Task: estimate the DFT (r2SCAN) result for NbMgB4 (space group Pmma).
Answer: electron–phonon coupling constant times mean square phonon energy (r2SCAN, including any spin–orbit correction) 800 meV² and logarithmic average phonon frequency ω_log 40.0 meV

Task: estimate the linear response in PBEsol result for AlTi4N5 (space group I4/mmm).
Answer: dimensionless e-ph coupling constant 0.75

Task: estimate the DFT (r2SCAN) result for AcLaO2Te (space group Cmcm).
Answer: electronic contribution to the dielectric constant from r2SCAN 5.88

Task: estimate the DFT (r2SCAN) result for a (10-12)-oriented AlGaDy surface (space group P6_3/mmc).
Answer: γ_surf 1.18 J/m²

Task: estimate the DFT (r2SCAN) result for SnCa5Si2O8I4 (space group P1).
Answer: cell volume per atom 21.4 Å3/atom

Q: What does isotropic Eliashberg theory in r²SCAN give for PdLaSi3 (space group I4mm) (spin-orbit: if heavy)?
A: The isotropic Eliashberg T_c is 0.5 K.
Experimentally, PdLaSi3 (I4mm) has a superconducting temperature of 2.6 K (BaNiSn3 type).

Task: estimate the DFT (r2SCAN) result for Al10ZnO16 (space group R3m).
Answer: E_f -3.19 eV/atom

Q: What does DFT (PBEsol) give for Mg6LiN4 (space group P-43m)?
A: The mass per unit volume is 2.58 g/cm3, the signed distance to the hull of all other phases (positive above) is 347 meV/atom and the electronic density of states at the Fermi level N(E_F) is 0.16 per eV per atom.

Q: What does DFT (r2SCAN) give for Zn2GeO4 (space group R-3)?
A: The calculated direct band gap is 2.73 eV.
Measurements on it find a band gap of 4.4 eV (powder, diffuse reflectance).

Q: What does r²SCANh give for Au4BeCd2MgCs4Te8 (space group C222) (remark: without LO-TO splitting)?
A: The maximum zone-center phonon frequency (no LO-TO splitting) is 388 1/cm.

Q: What does r²SCAN's bands fitted to HSE06's (with spin-orbit coupling) give for sulvanite-type TaCu3Te4 (temperature: 300, bands: hse06, carriers: electrons, doping: 19)?
A: The HSE06+SOC band gap of the bands used is 1.58 eV.

Q: What does DFT (r2SCAN) give for the (211) surface of Ru2Al4Si (space group Pnma)?
A: The electron work function is 4.35 eV.

Task: estimate the DFT (r2SCAN) result for CdPb2SrO6 (space group R3).
Answer: net magnetization 0.00 Bohr magnetons per atom

Task: estimate the hybrid DFT (HSE06) result for CsCN3 (space group P-1).
Answer: calculated direct band gap 4.74 eV, bandgap calculated with spin–orbit coupling (SOC) 4.63 eV, mass per unit volume 2.71 g/cm3 and signed distance to the hull of all other phases (positive above) 74 meV/atom

Q: What does DFT (r2SCAN) give for CuPN2 (space group R-3m)?
A: The cell volume per atom is 8.9 Å3/atom.

Task: estimate the DFT (r2SCAN) result for TaTi7N8 (space group Fm-3m).
Answer: modulus of rigidity 198 GPa and modulus of elasticity in tension 488 GPa